Calculated properties

[DFT (r2SCAN)] hexagonal U2B2N (space group P-6m2, #187): formation energy = -0.8 eV per atom
[r²SCAN+U+rVV10] rhombohedral PbMnO3 (lead manganite) (space group R-3, #148): net magnetic moment = 0.0 μB per atom
[hybrid DFT (HSE06)] LuHfTaO6 (space group Pmn21): calculated least direct gap = 5.38 eV, density = 10.08 g/cm³, energy above competing phases = 91 meV/atom
[DFT (r2SCAN)] Ac3HfAs5 (space group P-62m): energy above competing phases = 27 meV/atom, states at Fermi level = 0.20 per eV per atom
[DFT (r2SCAN)] triclinic PbTi2F10 (space group P-1, #2): volume = 14 Å³ per atom
[G0W0 from r²SCAN (with r²SCAN's spin-orbit coupling added)] rhombohedral KIrS2 (space group R-3m, #166): calculated least direct gap by G0W0 with spin-orbit coupling = 2.36 eV, calculated excess of the least direct gap over the band gap by G0W0 with spin-orbit coupling = 0.13 eV
[DFT-PBE] cubic Mn2RhPd (space group Fm-3m, #225): volume = 15 Å³ per atom
[r²SCAN+U] monoclinic TiHCl2 (space group C2/m, #12): volume = 24 Å³ per atom
[DFT-PBE] cubic TaMn2 (space group Fd-3m, #227), no spin: volume = 13 Å³ per atom [experiment: TaMn2 (P63/mmc): volume = 13.26 Å³/atom (diffraction)]
[DFT-PBE] ScZn2 (space group P6/mmm): shear modulus = 51.3 GPa, Young's modulus = 126 GPa
[DFT (r2SCAN)] tetragonal LuOF (lutetium oxyfluoride) (space group P4/nmm, #129): calculated least direct gap = 5.24 eV
[DFT-PBE] FeRh8 (space group P-3m1): net magnetic moment = 0.0 μB per atom
[DFT (r2SCAN)] Zn (space group R-3m): volume = 15 Å³ per atom [experiment: Zn (P63/mmc): volume = 15.21 Å³/atom (diffraction)]
[DFT (r2SCAN)] NiMnO3 (space group Pm-3m): largest atomic moment = 4.49 μB, magnetisation = 0.94 T, size of the spin polarisation at Fermi level = 79 %, lead of parallel spins over the best other order = -8 meV per magnetic atom [experiment: NiMnO3 (R-3): ordered moment = 2.2 μB (for Mn, neutron diffraction); NiMnO3 (ilmenite, R-3): saturation magnetisation = 0.126 T (298 K)]
[DFT-PBE] cubic Rb3AlF6 (space group Fm-3m, #225): density = 3.58 g/cm³, energy above competing phases = 6 meV/atom, cohesive energy = 4.40 eV/atom
[DFT (r2SCAN)] orthorhombic CoSnF7 (space group Cmcm, #63): net magnetic moment = 0.0 μB per atom
[DFT-PBE] LuSF (space group P63/mmc): formation energy = -2.9 eV per atom
[hybrid DFT (HSE06)] orthorhombic perovskite lanthanum gallate: calculated least direct gap = 5.56 eV, density = 7.22 g/cm³, energy above competing phases = 9 meV/atom [experiment: band gap = 4.4 eV, density = 7.208 g/cm³ (perovskite, from unit-cell volume)]
[DFT (r2SCAN)] orthorhombic RbCaHfF7 (space group Cmcm, #63): net magnetic moment = 0.0 μB per atom
[DFT-PBE] cubic LiYbSn (space group F-43m, #216): net magnetic moment = 0.0 μB per atom
[DFT (r2SCAN)] orthorhombic La2PtH4O2 (space group Cmce, #64): volume = 12 Å³ per atom
[r²SCAN+rVV10] triclinic Sr2ZrCl8 (space group P-1, #2): energy above competing phases = 36 meV/atom
[hybrid DFT (HSE06)] orthorhombic KNbSe3 (space group Cmc21, #36): calculated band gap = 0.2 eV
[DFT-PBE] monoclinic LiB6S3 (space group C2/m, #12): density = 2.40 g/cm³, energy above competing phases = 18 meV/atom, cohesive energy = 5.22 eV/atom